## 2H-WSe2 (space group P63/mmc), +0.75% biaxial strain in the (0001) plane
r2SCAN+D3(BJ) results
volume: 20.8 Å3/atom
observed: unstrained WSe2 (P63/mmc): volume 20.15 Å³/atom (diffraction)

## Cd2SrK2S4 (space group C2/m, no. 12)
MACE-MPA-0 (machine-learned potential) results
volume: 28.6 Å3/atom

## KAg3HfSe4 (space group P-43m)
GAM results
volume: 33.0 Å3/atom

## KAuTe (space group P63/mmc)
HSE12s results
volume: 31.6 Å3/atom
observed: volume 30.36 Å³/atom (diffraction)

## YZrIr2Al (space group I-4m2)
mBEEF results
volume: 19.5 Å3/atom

## Fe4LaCa3C4 (space group I4mm, no. 107)
r2SCAN+SOC results
volume: 16.3 Å3/atom

## AlMgCa (space group Imma, no. 74)
AM05 results
volume: 24.0 Å3/atom

## BaTe3 (space group C2/m, no. 12)
r2SCAN+D3(BJ) results
volume: 36.9 Å3/atom